DFT results

crystal & symmetry & system & theory & remark & result & expt. \\
\hline
GeBi2Te4 & - & nanosheet & r2SCAN meta-GGA & doubtful & IP 4.77 eV & - \\
LiGaHf2O6 & Pmm2, No. 25 & - & PW91 & doubtful & orientationally averaged effective hole mass (harmonic average) 4.180 m₀ & - \\
Cd7Si & P4/mmm & - & DFT (PBE) & - & mean atomic volume 22.4 Å³ per atom & - \\
LiBaBi & P-6m2, No. 187 & - & DFT (PBEsol) & - & calculated direct gap Eg,dir 0.298 eV & - \\
zirconium diselenide & P-3m1, No. 164 & - & HSE06 hybrid DFT & doubtful: the step to a band edge, which was taken from another method's bands, may not hold here & calculated band-gap energy 0.62 eV & band gap = 1.12 eV (single crystal, optical absorption) \\
SnWO5 & Pmn21, No. 31 & - & DFT (PBEsol) & - & enthalpy of formation -1.85 eV/atom & - \\
hcp silver & P63/mmc, No. 194 & initially HCP & rSCAN & - & calculated band-gap energy 0.00 eV & Ag (Fm-3m): band gap = 0 eV (a metal, no gap) \\
zinc-blende BP & F-43m & +3% biaxial strain in the (001) plane & GW (G₀W₀@PBE) & - & calculated direct gap Eg,dir 3.852 eV & BP (F-43m): smallest direct gap = 4.25 eV (film, photo- and electroreflectance) \\
cubic BaZrO3 & Pm-3m & - & r2SCAN meta-GGA & - & D_calc 6.170 g/cm3; average nearest-neighbour interatomic distance 2.277 Å; lattice parameter a 4.206 Å; average of the 4 shortest interatomic distances from the Ba site 2.974 Å & density = 6.26 g/cm³ (cubic, theoretical density), a = 4.19 Å \\
RuNi6Al & P4/mmm, No. 123 & - & DFT (PBE) & - & magnetic moment 0.46 μB/atom & - \\
SnSi2O6 & C2, No. 5 & - & HSE06@PBE & - & calculated band-gap energy 5.22 eV & - \\
GeSn4C & P3m1, No. 156 & - & PBE+SOC & - & density of electronic states g(E) within roughly 0.2 eV on either side of the Fermi level 0.317 states/eV per atom & - \\